{"formula": "rubidium thallium magnesium fluoride RbTlMgF6", "sg": "Imma", "case": "no spin", "xc": "r2SCAN", "theoretical Eg (direct) [eV]": 3.85}
{"formula": "Cl3 N1 Na2 Sr2", "sg": "R-3m", "xc": "PBE0", "theoretical Eg (direct) [eV]": 3.71, "density [g/cc]": 3.14}
{"formula": "scheelite-type ThGeO4", "xc": "HSE06", "theoretical Eg (direct) [eV]": 6.13, "density [g/cc]": 8.05, "energy relative to competing phases [meV atom⁻¹]": 18, "experimental value": "density = 8.05 g/cm³ (scheelite (α), X-ray density)"}
{"formula": "rutile-type CoF2", "xc": "r2SCAN", "theoretical Eg (direct) [eV]": 1.80}
{"formula": "Cu1 F1 Te2", "sg": "P2_1", "xc": "HSE06", "theoretical Eg (direct) [eV]": 1.19}
{"formula": "lanthanum nitride LaN", "sg": "Cmcm", "xc": "PBE", "theoretical Eg (direct) [eV]": 0.75}
{"formula": "vacancy-ordered double perovskite Rb2PdBr6", "xc": "HSE06", "theoretical Eg (direct) [eV]": 1.34}
{"formula": "Mn1 O5 Si1 V1", "sg": "Cc", "xc": "r2SCAN+U", "theoretical Eg (direct) [eV]": 1.14}
{"formula": "ordered Rb2.5Na0.5I2", "sg": "I4/m", "xc": "r2SCAN+rVV10", "theoretical Eg (direct) [eV]": 1.40}
{"formula": "Al4 Cl2 O5", "sg": "Immm", "xc": "HSE06+D3", "theoretical Eg (direct) [eV]": 5.92, "density [g/cc]": 3.34, "energy relative to competing phases [meV atom⁻¹]": 95}
{"formula": "Ac1 Ce3 F8 Te2", "sg": "P-6m2", "xc": "r2SCAN+U", "theoretical Eg (direct) [eV]": 1.24}
{"formula": "La1 Na1 O1 S1", "sg": "P4/nmm", "xc": "r2SCANh", "theoretical Eg (direct) [eV]": 4.31, "density [g/cc]": 4.40, "energy relative to competing phases [meV atom⁻¹]": 70}
{"formula": "ZnMoO4", "sg": "P2/c", "xc": "HSE06", "theoretical Eg (direct) [eV]": 3.57, "experimental value": "optical gap = 3.17 eV (at an unstated temperature, by optical absorption, on a powder of microcrystals)"}
{"formula": "silver palladium chloride Ag2PdCl4", "sg": "Cmce", "xc": "HSE06", "theoretical Eg (direct) [eV]": 2.42}
{"formula": "sodium bismuth sulfide NaBiS2", "sg": "I4_1/amd", "xc": "HSE06+D3", "theoretical Eg (direct) [eV]": 1.23, "density [g/cc]": 5.58, "energy relative to competing phases [meV atom⁻¹]": 15, "experimental value": "NaBiS2 (alloy, Fm-3m): band gap = 1.4 eV (nanostructure, optical absorption)"}
{"formula": "B2 CsCl", "xc": "HSE06", "theoretical Eg (direct) [eV]": 6.53, "experimental value": "band gap = 8.3 eV"}
{"formula": "lithium chloride LiCl", "sg": "P6_3mc", "xc": "HSE06", "theoretical Eg (direct) [eV]": 7.35, "experimental value": "LiCl (Fm-3m): band gap = 9.4 eV"}
{"formula": "AgAsH4S4", "sg": "C2", "xc": "HSE06", "theoretical Eg (direct) [eV]": 2.65}
{"formula": "LiBO2", "sg": "P21/c", "case": "no spin", "xc": "r2SCAN", "theoretical Eg (direct) [eV]": 6.25, "experimental value": "LiBO2 (P21/c): optical gap = 7.56 eV (vacuum-UV transmission cutoff)"}
{"formula": "N8 P2 Th2 Ti1 Zn1", "sg": "C2", "xc": "HSE06", "theoretical Eg (direct) [eV]": 2.78}
{"formula": "potassium chromium oxide KCr3O8", "sg": "C2/m", "xc": "HSE06", "theoretical Eg (direct) [eV]": 3.17}
{"formula": "rubidium gold gallium chloride Rb2AuGaCl6", "sg": "Fm-3m", "xc": "HSE06", "theoretical Eg (direct) [eV]": 0.57}
{"formula": "Cl4 Fe2 O1", "sg": "C2/m", "xc": "HSE06", "theoretical Eg (direct) [eV]": 2.95, "density [g/cc]": 2.39}
{"formula": "potassium silver arsenide K3Ag3As2", "sg": "R-3m", "xc": "HSE06", "theoretical Eg (direct) [eV]": 1.64}